Calculated properties

tetragonal H2KLiPd [I4mm, No. 107] by PET-OMAD-S (machine-learned potential) → elastic stiffness coefficient c44 1.17 GPa, Poisson's ratio (Hill) 0.362
BaTaO3 [P4/mmm] by HISS+SOC → calculated electronic band gap 0.0 eV
orthorhombic CdPbSTe [Pmm2, No. 25] by HSE06 hybrid DFT → electron effective mass m* 0.22 m_e
Ga2PAs [P3m1], +1.12% shear strain between [11-20] and [1-100] by r2SCAN meta-GGA → softest optical mode frequency at q = 0 (negative if unstable) 43.05 cm^-1
cubic AsMgPt [F-43m, No. 216] by GGA-PBEsol → ΔHf -0.6 eV atom⁻¹
rock-salt GaN [Fm-3m] by r2SCAN+D4 → mean atomic volume 9 Å^3/atom; vs lab value: GaN (P63mc): volume = 11.52 Å³/atom (diffraction)
hexagonal IrRu2 [P63/mmc, No. 194] by r2SCAN meta-GGA → electrical resistivity at 300 K 8 micro-ohm cm
rhombohedral AuSbSe2 [R-3m, No. 166], on the lattice of AuIrSe2 by HSE06 hybrid DFT → calculated electronic band gap 0.3 eV